DFT results

TiIrCoAl [F-43m], at 12 GPa | WC (remark: doubtful: the average over energy may be far from the value at the Fermi level itself, and can even change the other way) | density of states within about 0.2 eV of the Fermi level 0.403 states/eV per atom | spin polarisation near the Fermi level 61.87 %
CaAuAs [#187], uniaxial ε_[1-100] = +4.5%, ε_⊥ = 0 | hybrid DFT (HSE06) | computed band gap 0.00 eV
Mg3BN3 [#123], biaxially strained by -0.8% in the (001) plane | DFT (r2SCAN) | volume 10.5 Å³ per atom; vs experiment: unstrained Mg3BN3 (P63/mmc): volume = 12.46 Å³/atom (diffraction)
CaTi2Pt2 [#139], in the CaZr2Pt2 lattice | HSEsol | density of states within about 0.2 eV of the Fermi level 0.453 states/eV per atom
ordered Ge0.75Si0.25 [#160], +2% equibiaxial strain in (0001), other strain components zero | DFT (LDA) | energy relative to the unstrained cell 10.10 meV/atom | mean in-plane stress, positive in tension 3.506 GPa
RhGeO4 [Cmmm], -1% uniaxial strain along [010] | DFT (LDA) | lowest optical phonon at the zone centre (negative if imaginary) 85.01 cm⁻¹
VReS3Se [#156], in the WReS3Se lattice | DFT (LDA) | magnetic moment 0.00 μB per atom
MgCdZn2O4 [#121] | DFT (r2SCAN) | density 5.357 g/cm³ | mean distance to the nearest neighbour 1.995 Å | lattice constant a 4.725 Å | lattice constant c 9.202 Å | mean distance from the Cd site to its 4 nearest neighbours 2.192 Å